Task: estimate the SevenNet-l3i5 (machine-learned potential) result for In3Al3GaSbAs6 in Cm.
Answer: V/N 27 Å3/atom

Q: What does DFT-PBEsol give for Ti₃NbAl₄ in Pm, monoclinic?
A: The V/N is 16 Å3/atom.

Q: What does DFT-PBEsol give for Pd₅Ag₃ in Cmmm, orthorhombic?
A: The V/N is 15 Å3/atom.

Q: What does PET-MAD-S 1.6 (machine-learned potential) give for FrNa2AsSe4 in I-42m?
A: The V/N is 34 Å3/atom.

Experimentally, Mg2FeH6 (Fm-3m) at ambient pressure has a volume of 7.38 Å³/atom (diffraction).
Task: estimate the DFT-PBEsol result for Mg2FeH6 in Fm-3m (at 20 GPa).
Answer: V/N 6 Å3/atom

Q: What does DFT-HSE06 give for InGa₂Al₃P₆ in P3m1, trigonal?
A: The V/N is 21 Å3/atom.

Task: estimate the PET-OMAD-S (machine-learned potential) result for Ge₃Si₂C in I-4m2, tetragonal (under 5 GPa).
Answer: V/N 17 Å3/atom

Q: What does DFT (LDA) give for LiZrRhSi in F-43m, cubic?
A: The V/N is 14 Å3/atom.

Q: What does DFT-PBEsol give for Ba₃Ti₂O₇ in I4/mmm, tetragonal?
A: The V/N is 14 Å3/atom.

Q: What does DFT-HSE06 give for CsBaBr₃ in R-3c, rhombohedral?
A: The V/N is 47 Å3/atom.

Task: estimate the TM result for MgZn₂O₃ in I-4m2, tetragonal (under 2 GPa).
Answer: V/N 12 Å3/atom

Q: What does DFT-r2SCAN give for Rh₃Co in Pm-3m, cubic?
A: The V/N is 13 Å3/atom.

Task: estimate the TM result for ordered Ga₀.₆Al₀.₄P₀.₈Sb₀.₂ in R3m, rhombohedral (remark: doubtful: the cell isn't fully relaxed).
Answer: V/N 22 Å3/atom

Task: estimate the PET-OMat-S (machine-learned potential) result for VSeTe in C2/m, monoclinic (remark: doubtful: it relaxed to a cell whose proportions differ from the given one's by over 8%).
Answer: V/N 27 Å3/atom

Task: estimate the DFT-PBEsol result for ordered MgS₀.₂Se₀.₈ in Immm, orthorhombic.
Answer: V/N 20 Å3/atom

Task: estimate the DFT-PBEsol result for ScGeS in P4/nmm.
Answer: V/N 18 Å3/atom